According to CHGNet 0.3.0 (machine-learned potential), alpha′-FeCo (uniaxially strained by -1% along [110]) (remark: without LO-TO splitting) has a highest phonon wavenumber at q = 0 (without LO–TO splitting) of 180 cm⁻¹.
At the HSE06 hybrid DFT level, Li2SrTa2Te7 (I4/mmm) shows a computed bandgap of 0.0 eV.
At the DFT (PBE) level, titanium orthosilicate (P-3m1) (constrained to the GeSiO4 lattice) shows a mean distance to the closest neighbouring atom of 1.658 Å and a ⟨d⟩ from the Ti site to its 4 NNs of 1.742 Å.
At the DFT (PBEsol) level, SnZrO3 (R3m) (-0.5% biaxial strain in the (0001) plane) shows an energy difference ΔE with respect to the unstrained lattice of 0.692 meV per atom and a mean in-plane normal stress in the tension-positive convention of -1.341 GPa.
At the DFT (PBEsol) level, MgPbF6 (P4/mmm) (at 4.5 GPa) shows a volume per atom of 17 Å³/atom. When MgPbF6 (R-3) at ambient pressure is measured, the volume is 13.88 Å³/atom (diffraction).
According to DFT (PBEsol), hexagonal cadmium sulfide (uniaxially strained by -2.4% along [11-20]) has an energy difference ΔE with respect to the unstrained lattice of 2.435 meV per atom and a uniaxial stress (tension positive) of -1.204 GPa.
At the PET-MAD-S 1.6 (machine-learned potential) level, Ir3LaSi2 (P6/mmm) (under 2.5 GPa) shows a volume per atom of 17 Å³/atom.
At the rVV10 level, Re3WSe2Te6 (P3m1) shows a formation energy per atom of 0.1 eV per atom.
According to r2SCAN meta-GGA, Sn2GeTe3 (P-3m1) (uniaxially strained by +2% along [0001]) has a computed bandgap of 0.0 eV.
At the DFT (PBE) level, Ru2CaBaO6 (P4/mmm) shows a density ρ of 6.252 g/cm^3, a mean distance to the closest neighbouring atom of 2.138 Å, an a-axis length of 3.987 Å, a lattice parameter c of 7.948 Å and a ⟨d⟩ from the Ru site to its 6 NNs of 1.993 Å.
According to DFT (PBEsol), Ti4HfC2N3 (R3m) (+0.5% biaxial strain parallel to (0001)) has a mean density of states in a window of roughly ±0.2 eV centred on EF of 0.285 states/eV per atom, an energy difference ΔE with respect to the unstrained lattice of 0.876 meV per atom and a mean in-plane normal stress in the tension-positive convention of 2.917 GPa.
According to DFT-LDA, fcc platinum has an elastic stiffness constant C44 of 87.40 GPa. Experimentally, it has a C44 of 76.5 GPa (single crystal, 300 K).
According to PET-OMat-S (machine-learned potential), WHfC (P3m1) (remark: without LO-TO splitting) has a highest phonon wavenumber at q = 0 (without LO–TO splitting) of 634 cm⁻¹.
According to MACE-MPA-0 (machine-learned potential), GaInAsSb (P222_1) has a volume per atom of 30 Å³/atom.
According to DFT (PBEsol), AlInO3 (R32) (uniaxially strained by +0.75% along [0001]) has a conduction-band effective mass of 0.26 m_e.
According to MACE-MPA-0 (machine-learned potential), CoMnGeSi (P2_1) has a compression modulus of 152 GPa.